First-principles data

HSE06 gives Z-phase TaCrN (space group P4/nmm) a density of states within about 0.2 eV of the Fermi level of 0.269 states/eV per atom, a shear modulus (Hill average) of 209.8 GPa, a Young's modulus (Hill average) of 520.4 GPa, an elastic constant C11 of 687.0 GPa, an elastic constant C12 of 254.9 GPa and an elastic constant C13 of 150.2 GPa. HSE06 predicts that ScHfO (space group P4/nmm) has a calculated band gap of 0.00 eV. r2SCAN predicts that Be2TeO (space group Cm) has a density of 4.021 g/cm³, a mean distance to the nearest neighbour of 1.771 Å, a lattice constant a of 6.183 Å, a lattice constant b of 10.82 Å, a lattice constant c of 6.139 Å and a β of the conventional cell of 102.7 °. r2SCAN+D3(BJ) predicts that rhombohedral WS2 (under uniaxial strain of +2.4% in the [1-100] direction) (remark: doubtful: two programs disagree under rev-vdW-DF2) has a lattice thermal conductivity along the c axis at 300 K of 3.286 W/(m K). Experiment gives unstrained WS2 (P63/mmc) a thermal conductivity of 1.7 W/(m K) (along c, 295 K). r2SCAN gives CaSn2Se3 (space group P-3m1) a lowest optical phonon at the zone centre (negative if imaginary) of 26.60 cm⁻¹. TM gives MnPd5 (space group P-62m) (+4.5% shear, axes [1-100] and [11-20]) (remark: not the ground state) a net magnetic moment of 0.85 μB per atom. PBEsol predicts that Sc4Zr2In2ON (space group I4/mmm) has a lowest optical phonon at the zone centre (negative if imaginary) of 90.17 cm⁻¹. MGGAC gives K3NaSe2 (space group P-4m2) a calculated smallest direct gap of 3.100 eV.